ZnN2 in I4/mmm
functional: DFT-PBE
density of states within about 0.2 eV of the Fermi level: 0.530 states/eV per atom
mean Fermi velocity: 5.737 10⁵ m/s

Pb5C4Ge in R3m
functional: DFT (LDA)
density of states within about 0.2 eV of the Fermi level: 0.174 states/eV per atom

PtAgSnSb in Pmn2_1
functional: DFT (LDA)
density of states within about 0.2 eV of the Fermi level: 0.481 states/eV per atom

CaPd2Cd in Fm-3m
functional: DFT-r2SCAN
density of states within about 0.2 eV of the Fermi level: 0.414 states/eV per atom
mean Fermi velocity: 7.448 10⁵ m/s
elastic constant C11: 83.86 GPa
elastic constant C12: 90.03 GPa
elastic constant C44: 42.93 GPa

TiWRh2 in P4/mmm, under biaxial strain of +0.8% in the (001) plane
functional: DFT-PBE
density of states within about 0.2 eV of the Fermi level: 0.900 states/eV per atom
mean Fermi velocity: 3.707 10⁵ m/s
energy relative to the unstrained cell: 2.275 meV/atom
mean in-plane stress, positive in tension: 2.991 GPa

TiCo2Al in P4/mmm, +3% biaxial strain in the (110) plane
functional: DFT-PBEsol
density of states within about 0.2 eV of the Fermi level: 0.724 states/eV per atom
mean Fermi velocity: 2.564 10⁵ m/s
spin polarisation near the Fermi level: 27.34 %
largest spin moment on one atom: 0.415 μB
lab value: unstrained TiCo2Al (Fm-3m): ordered moment 0.35 μB (for Co)

Hg3SnSe2Te2 in Pmmm
functional: DFT-PBE
density of states within about 0.2 eV of the Fermi level: 0.305 states/eV per atom

GeTi3C3Sn in P3m1, same cell size and shape as GeNb3C3Sn
functional: rev-vdW-DF2
density of states within about 0.2 eV of the Fermi level: 0.406 states/eV per atom

Rb4CuPBr3 in P-6m2, at 1 GPa
functional: DFT-PBE
density of states within about 0.2 eV of the Fermi level: 0.228 states/eV per atom
largest spin moment on one atom: 0.023 μB

Ag7Cd in Cmmm, ε_biax = +2% in the (010) plane, all other strains zero
functional: DFT (LDA)
density of states within about 0.2 eV of the Fermi level: 0.259 states/eV per atom
mean in-plane stress, positive in tension: 4.870 GPa

HfTaSi2 in Pmmm
functional: DFT-PBEsol
density of states within about 0.2 eV of the Fermi level: 0.512 states/eV per atom

AlB2-type ZrB2, under biaxial strain of -3.6% in the (0001) plane
functional: PW91
density of states within about 0.2 eV of the Fermi level: 0.093 states/eV per atom
energy relative to the unstrained cell: 48.54 meV/atom
mean in-plane stress, positive in tension: -22.30 GPa

Zn2PbP2 in P-4m2
functional: DFT-PBE
density of states within about 0.2 eV of the Fermi level: 0.468 states/eV per atom

Pt2CuZn in Fm-3m
functional: WC
remark: doubtful
density of states within about 0.2 eV of the Fermi level: 0.172 states/eV per atom

Pd2Si in Fm-3m, under biaxial strain of +0.5% in the (001) plane
functional: BLYP
density of states within about 0.2 eV of the Fermi level: 0.576 states/eV per atom
mean Fermi velocity: 6.066 10⁵ m/s
energy relative to the unstrained cell: -0.596 meV/atom
mean in-plane stress, positive in tension: -0.957 GPa

YbGeP2 in P3m1, at 1 GPa
functional: DFT-r2SCAN
density of states within about 0.2 eV of the Fermi level: 0.349 states/eV per atom
mean Fermi velocity: 2.959 10⁵ m/s

HfSnSe2Te2, nanosheet, under an in-plane biaxial strain of -1%
functional: DFT-PBE
density of states within about 0.2 eV of the Fermi level: 0.243 states/eV per atom
energy relative to the unstrained cell: 1.861 meV/atom
mean in-plane stress, positive in tension: -0.669 N/m

WPt3 in I4/mmm
functional: DFT-r2SCAN
density of states within about 0.2 eV of the Fermi level: 0.647 states/eV per atom
mean Fermi velocity: 4.506 10⁵ m/s

LuYOsAu in F-43m
functional: DFT-PBEsol
density of states within about 0.2 eV of the Fermi level: 0.481 states/eV per atom
mean Fermi velocity: 6.823 10⁵ m/s

TaVCN in P3m1, ε_biax = +4.5% in the (10-10) plane, all other strains zero
functional: DFT-PBEsol
density of states within about 0.2 eV of the Fermi level: 0.760 states/eV per atom
mean Fermi velocity: 2.562 10⁵ m/s
energy relative to the unstrained cell: 91.98 meV/atom
mean in-plane stress, positive in tension: 29.91 GPa

CuAlAsBr in R3m
functional: PBE+D2
density of states within about 0.2 eV of the Fermi level: 0.422 states/eV per atom
mean Fermi velocity: 6.022 10⁵ m/s

TiNbN2 in P-6m2, on the lattice of HfNbN2
functional: r2SCAN+rVV10
density of states within about 0.2 eV of the Fermi level: 0.526 states/eV per atom
mean Fermi velocity: 3.167 10⁵ m/s

HfP in Fm-3m
functional: DFT-PBEsol
density of states within about 0.2 eV of the Fermi level: 0.423 states/eV per atom
mean Fermi velocity: 8.700 10⁵ m/s

MoP2 in Cmc2_1
functional: DFT-r2SCAN
density of states within about 0.2 eV of the Fermi level: 0.159 states/eV per atom